- WB2 (R-3m): HSE mean atomic volume 9.1 Å³ per atom [measured: WB2 (P6/mmm): volume = 8.03 Å³/atom (diffraction)]